crystal, space group, system, method, remark, mean atomic volume [Å^3/atom], observed
Ca2Rh3Zn, R-3m, -, MS-B86bl, -, 18.0, -
CdMgZnS3, Cc, -, PET-OMAD-S (machine-learned potential), -, 22.0, -
HfSe, P63/mmc, -, DFT-HSE06, -, 19.1, -
half-Heusler HfPtGe, F-43m, +3.6% uniaxial strain along [001], PET-OMAD-S (machine-learned potential), -, 19.1, -
CsI2, C2/m, -2% biaxial strain in the (100) plane, PET-OMAD-S (machine-learned potential), -, 49.9, -
CdAl4As4Te, R3m, -, PET-OMAD-S (machine-learned potential), -, 24.8, -
Cs2CaTeS, Ima2, -, optB88-vdW, -, 43.9, -
W2Ni, I4/mcm, -, DFT-HSE06, -, 13.9, -
RbI2, I4/mmm, -, DFT-PBEsol, -, 47.6, -
AlB2-type CrB2, P6/mmm, -, DFT-r2SCAN, -, 7.8, volume 7.82 Å³/atom (diffraction)
FrLi3S2, P-3m1, -, DFT-PBEsol, -, 32.2, -
Ti2VRh, P4/mmm, -, DFT-HSE06, -, 14.6, -
ordered In0.6Al0.4As0.4Sb0.6, Imm2, -, DFT-r2SCAN, -, 30.1, -
V3WAl2C2, P3m1, -, PET-OMat-S (machine-learned potential), -, 12.4, -
BaAl2C2, P-3m1, -, DFT-PBEsol, -, 15.0, -
CoNi2RhAl4, Pmmm, -, DFT-r2SCAN, -, 12.0, -
Ta4N3, I4/mmm, +1.6% uniaxial strain along [001], DFT (LDA), -, 11.5, -
Na2CuSbS4, I-42m, -, HSEsol, -, 23.9, -
ZrW, Fd-3m, -, DFT-HSE06, -, 18.4, -
ordered In0.5Al0.5N, R-3m, -, DFT (LDA), -, 10.2, -
Sn2Si5C, Cmm2, -, DFT-r2SCAN, -, 20.4, -
Ba2HFI2, P-4m2, +0.8% uniaxial strain along [110], PET-MAD-S 1.6 (machine-learned potential), -, 29.1, -
1T-PtS2, P-3m1, -, DFT (LDA), doubtful: it relaxed to a cell whose proportions differ from the given one's by over 8%, 16.7, volume 18.26 Å³/atom (diffraction)
CaSc2TiO6, R-3, -, MS1, -, 13.6, -